Computed values

K3CdB5O10 (P21/c, #14), on the r2SCAN structure
functional: G0W0@r²SCAN, plus r²SCAN's shift by spin-orbit coupling
calculated energy gap: 7.11 eV

Li2SiO3 (Cmc21, #36)
functional: r2SCAN meta-GGA
calculated minimum vertical gap between the valence and conduction bands: 6.37 eV

wurtzite CdS
functional: revPBE+D3
compression modulus: 59 GPa
measured: bulk modulus = 60.7 GPa

RbY(TeO3)2 (Pnma, #62)
functional: MS2
formation energy from the elements: -1.97 eV/atom

YCd4O(BO3)3 (Cm, #8)
functional: RPBE
formation energy from the elements: -1.89 eV/atom

Nd4InSbS9 (P43212, #96)
functional: r²SCAN0
remark: 4f levels left out
calculated energy gap: 4.08 eV
measured: Nd4InSbS9 (tetragonal): band gap = 2.12 eV

cubic ZrW2O8 (P213, #198)
functional: rev-vdW-DF2
formation energy from the elements: -2.58 eV/atom

Ba2GdInSe5 (Cmc21, #36)
functional: DFT-LDA
m_spin(Gd): 6.86 μ_B

β-RuP4 (P-1, #2), on the r2SCAN structure
functional: G0W0@r²SCAN, plus r²SCAN's shift by spin-orbit coupling
calculated energy gap: 1.63 eV
measured: band gap = 0.64 eV (h, triclinic, powder, 400 to 550 K, thermal gap, twice the resistivity activation energy, resistivity vs temperature)

rock-salt AgCl (Fm-3m)
functional: PET-MAD (a learned potential that was trained on r²SCAN), at its own relaxed structure and not DFT's
formation energy from the elements: -0.64 eV/atom
measured: formation enthalpy = -30.36 kcal/mol (298.15 K)

LuSi (Cmcm, #63)
functional: HSE06+D3
lattice parameter a: 4.090 angstrom
length of lattice vector b: 10.130 angstrom
cell parameter along the c axis: 3.705 angstrom
measured: a = 4.15, c = 3.75 Å (on the paper's own axes)

MgCr2O4 (Cmcm)
functional: r²SCAN+D4
mean atomic volume: 9.2 A^3/atom
measured: MgCr2O4 (Fd-3m): volume = 10.33 Å³/atom (diffraction)